First-principles data

[non-spin-polarized r2SCAN+rVV10//rev-vdW-DF2 in VASP] reaction Ir(EtCp)* → Ir* + (EtCp)* on IrAl(110) (remark: the same calculation in rev-vdW-DF2 missed its lab check; these minima needn't be the lowest): forward barrier from the local minimum just before the transition state = 0.939 eV, reverse barrier from the local minimum just after the transition state = 0.081 eV
[transition-state theory on HSE06-D3(BJ)//r2SCAN+rVV10] a-Si3N4 surface bearing 4.3 NH2 groups and 4.3 NH groups per nm², reaction N-H* + SiMe3Cl → N-SiMe3* + HCl (SiMe3Cl = chlorotrimethylsilane), at a gas pressure of 10 Pa, in a 1.16 nm² simulation cell (remark: r2SCAN+rVV10 missed its lab check on sticking probabilities; its edge-sharing tetrahedra may be unusually reactive; one patch of a glass that a learned potential made; the slab has a lower form): Arrhenius activation energy of the reaction from the adsorbed state (250 °C) = 0.92 eV, log10 of the rate constant of the reaction from the adsorbed state in s⁻¹ (250 °C) = 1.5, log10 of the reaction probability per collision (250 °C) = -9.2
[a mean-field microkinetic model on r2SCAN+rVV10//rev-vdW-DF2 (worse than guessing on published processes)] Ru deposition on an Ru(0001) substrate by thermal ALD with sequential exposures to Ru(CH2CHCHCH2)(CO)3 and then O2, doses: 10 Pa for 2 s then 100 Pa for 10 s, with 5 s purges (remark: this model missed its lab check; the precursor already loosens a ligand as it lands; the model has no sink for the precursor's carbon, so any that stays limits growth; self-limited growth): net Ru growth per cycle (200 °C) = 3.7 atoms/nm², net Ru growth per cycle (300 °C) = 4.0 atoms/nm², net Ru growth per cycle (400 °C) = 4.2 atoms/nm²
[ωB97M(2) with measured sublimation enthalpies] conversion of gaseous IrH(PF3)4 + 1/4 CH3CH2OH into solid iridium and the gaseous by-products 4 PF3 + 1/2 CH4 + 1/4 H2O (remark: the same calculation in ωB97M-V missed its lab check): reaction enthalpy at 298 K = 2.67 eV
[r2SCAN+rVV10//rev-vdW-DF2] the reaction MoCl5* + Al* → MoCl4* + AlCl* on Mo(110) (remark: the same calculation in rev-vdW-DF2 missed its lab check; close to its periodic image, so may depend on the cell's size; only an estimate, as no saddle converged; further bonds break past the saddle): activation barrier from the separately adsorbed reactants = 0.52 eV
[r2SCAN-D4/SMD//B3LYP-D4] Si-O bond-breaking step in wet etching of low-k SiCOH (modeled by the Si(CH3)2(OH)-OSi(OH)3 cluster) by aqueous OH⁻, 3 additional explicit H₂O, etchant at 1 mol L⁻¹, associative reaction path (remark: this method missed its lab check): Gibbs energy barrier at 25 °C (largest rise from the reactants or any minimum reached first) = 83.6 kJ/mol, log10 of the Eyring rate per bond in s⁻¹ (25 °C, 1 mol/L of etchant) = -1.8
[DD-PBE0 on HSE06 geometries] InGaZnO4 (P2/m), Ga-site vacancy, Ga and Zn ordered in rows, charge 0, spin 1/2, about C1 symmetry, nucleus: Zn with 5 O at 1.95 to 2.24 Å, 2.94 Å from the atom with the most spin (remark: the state is in doubt): quadrupole coupling eQVzz/h of ⁶⁷Zn = 19.3 MHz, net spin on the atom (in its Voronoi cell) = 0.001 electrons
[RPBE] CaPd2P2 (I4/mmm) (remark: not checked against measurements): electron-phonon coupling constant λ = 0.460, transport electron-phonon coupling constant λ_tr (along a) = 0.576, transport electron-phonon coupling constant λ_tr (along c) = 0.397, logarithmic average phonon energy ω_log = 13.9 meV [measured: electron–phonon coupling constant = 0.46 (single crystal, by McMillan's formula)]